Within mBEEF, Hf2C in No. 164 is found to have a volume of 16.1 Å³/atom. Within PET-OMat-S (machine-learned potential), MnFe2Ni3 in No. 129 is found to have a volume of 11.3 Å³/atom. Within DFT-r2SCAN, ordered Y2Fe2In0.5Ga0.5 in No. 12 is found to have a volume of 20.0 Å³/atom. Au3TaSe3S in R3m was studied in DFT-HSE06, where its volume equals 28.0 Å³/atom. Ag4SiO4 in No. 86 was studied in DFT-PBEsol (remark: doubtful: it relaxed to a cell whose proportions differ from the given one's by over 8%), where its volume equals 14.1 Å³/atom. Experiment gives Ag4SiO4 (P42/n) a volume of 14.75 Å³/atom (diffraction). Within rigid-ion Morse (force field), Zr4TiSn3O16 in No. 25 is found to have a volume of 12.2 Å³/atom. Pt2AuCuPd4 in No. 139 was studied in PET-OMAD-S (machine-learned potential), where its volume equals 14.6 Å³/atom. ordered K0.5Rb0.5UO3 in No. 225 was studied in PBE0, where its volume equals 15.9 Å³/atom. Within DFT-PBEsol, CaRhBi2 in No. 129 is found to have a volume of 24.6 Å³/atom. Within r²SCAN+rVV10, Ti6Cu4InPb5 in Amm2 is found to have a volume of 18.3 Å³/atom. Within EAM (force field), Fe4Co6NiPd5 in No. 2 is found to have a volume of 12.5 Å³/atom. AgInBi in No. 71 was studied in PET-OMAD-S (machine-learned potential), where its volume equals 24.1 Å³/atom. Within PET-OMat-S (machine-learned potential), Zr2Nb2Fe4As3P in Pm is found to have a volume of 14.4 Å³/atom. Ca2InGaN2 in P4mm was studied in MACE-MPA-0 (machine-learned potential), where its volume equals 17.3 Å³/atom. Within PET-MAD-S 1.6 (machine-learned potential), Rh3Al in Pmmn is found to have a volume of 13.6 Å³/atom. Within MACE-MPA-0 (machine-learned potential), Y2NiPdAs2 in No. 26 is found to have a volume of 19.4 Å³/atom. Ba2CaTcO6 in I4/m was studied in SevenNet-0 (machine-learned potential), where its volume equals 15.2 Å³/atom. Cs2BiF6 in No. 164 was studied in DFT-PBEsol, where its volume equals 20.3 Å³/atom. ordered Al2Te2.5S0.5 in No. 8 was studied in PET-OMat-S (machine-learned potential), where its volume equals 33.8 Å³/atom. Within DFT (LDA), ordered In0.5Ga0.5S0.5Se0.5 in No. 31 is found to have a volume of 22.1 Å³/atom. Within DFT-PBEsol, HfPdZn4 in P4/mmm is found to have a volume of 14.9 Å³/atom. Ti4CrN4 in No. 87 was studied in SevenNet-l3i5 (machine-learned potential), where its volume equals 10.2 Å³/atom. ZrCl2 in No. 42 was studied in MACE-MPA-0+D3(BJ) (machine-learned potential), where its volume equals 22.9 Å³/atom. When ZrCl2 (R3m) is measured, the volume is 21.33 Å³/atom (diffraction). Within HSE12, Ta6RhNi in No. 200 is found to have a volume of 16.5 Å³/atom.